[PBEsol] In3S5Sc2TeY (space group Cm, #8): calculated bandgap energy = 0.99 eV
[TASK] AsInO4 (space group Cmmm, #65): calculated bandgap energy = 1.44 eV
[LDA] AlBP2 (space group P3m1, #156), -1% axial strain in the [11-20] direction: calculated bandgap energy = 0.31 eV
[r2SCAN+SOC] ScY2 (space group Cmcm, #63): calculated bandgap energy = 0.00 eV
[HSE06] InLaOY2 (space group P4/mmm, #123), with the lattice vectors of Y2ScInO: calculated bandgap energy = 0.00 eV
[WC] Cu2InScO4 (space group P2/m), on the lattice of Cu2InAlO4: calculated bandgap energy = 1.66 eV
[HSE12s] Mg5Y (space group Cmmm), +1.2% shear strain between [001] and [100]: calculated bandgap energy = 0.00 eV
[r2SCAN0] Al2AuCuSe4 (space group I-4, #82): calculated bandgap energy = 2.66 eV
[HSE06] ordered MgS0.5Se0.5 (space group I-42d, #122), under biaxial strain of -3% in the (001) plane: calculated bandgap energy = 4.06 eV
[SG4] Ge3Se2SnTe2 (space group Cm, #8) (remark: doubtful: the gap is so narrow that the bands may be crossed or inverted): calculated bandgap energy = 0.02 eV
[r²SCAN] Lu4S4SeTe (space group C2/m, #12): calculated bandgap energy = 2.09 eV
[SOGGA11-X] Ba3Ca2As4 (space group C2/m): calculated bandgap energy = 1.94 eV
[MS-PBEl] MgO6Sb2 (space group P-31m, #162): calculated bandgap energy = 2.64 eV [measured: MgO6Sb2 (P42/mnm): band gap 4.05 eV (powder, UV-vis diffuse reflectance)]
[DD-RSH-CAM] AlB5N6 (space group P3m1): calculated bandgap energy = 5.63 eV
[LDA] InNaO4Si (space group I-4, #82): calculated bandgap energy = 2.72 eV
[HISS] HfVBr6 (space group P-31m): calculated bandgap energy = 3.59 eV
[r²SCAN] TiSi3C4 (space group P3m1), +0.8% uniaxial strain along [0001]: calculated bandgap energy = 1.13 eV
[optB88-vdW] N2SiZn (space group R3m, #160): calculated bandgap energy = 0.73 eV
[GW (G0W0 from PBEsol)] ordered CdSe0.25S0.75 (space group P-43m, #215): calculated bandgap energy = 1.65 eV
[optB88-vdW] As4In4SZn (space group R3m, #160), with the lattice vectors of ZnIn4P4S: calculated bandgap energy = 0.00 eV
[PBEsol] Al2SrTe4 (space group I422, #97): calculated bandgap energy = 1.30 eV
[BEEF-vdW] ordered Ta0.5Nb0.5 (space group Fd-3m, #227): calculated bandgap energy = 0.00 eV
[MN15-L] ZrTiN2 (space group Pmmn): calculated bandgap energy = 0.00 eV
[GW (G0W0 from PBE)] BIn2P3 (space group I-4m2, #119), under biaxial strain of -1.2% in the (001) plane (remark: doubtful): calculated bandgap energy = 0.85 eV
[optB86b-vdW] HfS5SeSn2 (space group Cm, #8), -4.5% uniaxial deformation along [001], cell otherwise fixed: calculated bandgap energy = 0.62 eV
[HSE06] CGe3Si2 (space group Imm2, #44) (remark: doubtful): calculated bandgap energy = 0.26 eV
[HSE06] AlCuPdRh (space group F-43m, #216), under 3 GPa pressure: calculated bandgap energy = 0.00 eV
[HSE06] Ag2BeI4 (space group I-42m, #121): calculated bandgap energy = 3.59 eV
[PBEsol] Cu2LaP2Sr (space group P-3m1, #164), with the lattice vectors of SrLaPt2P2: calculated bandgap energy = 0.00 eV
[PBEsol] Ti3RuAg4 (space group P4/mmm), on the lattice of Ti3RuPd4: calculated bandgap energy = 0.00 eV
[HISS] PtTa2S4Se2 (space group C2/m): calculated bandgap energy = 0.00 eV
[TM] Ag2AsPSr2 (space group P-6m2, #187), under 1 GPa pressure: calculated bandgap energy = 0.20 eV